Calculated properties

V3IrRh (Cmcm) by DFT-PBEsol -> atomic volume 13.4 Å³/atom
TiSi2-type TiGe2 by r2SCAN-L -> atomic volume 16.0 Å³/atom [lab value: volume 15.97 Å³/atom (diffraction)]
Co5Si6 (Immm) by DFT-r2SCAN -> atomic volume 11.0 Å³/atom
Ti5FeZn4 (P4/mmm, No. 123) by SevenNet-l3i5 (machine-learned potential) (remark: doubtful: it relaxed to a cell whose proportions differ from the given one's by over 8%) -> atomic volume 15.1 Å³/atom
Ga4Al3In3P4Sb6 (Cm, No. 8) by DFT-PBEsol -> atomic volume 26.7 Å³/atom
Mg3In2Ga3 (Immm, No. 71) by DFT-r2SCAN -> atomic volume 20.5 Å³/atom
InGa5P3As3 (Pmm2, No. 25) by DFT-PBEsol -> atomic volume 22.2 Å³/atom
CdZnSnO4 (Pmma, No. 51) by DFT-PBEsol -> atomic volume 12.9 Å³/atom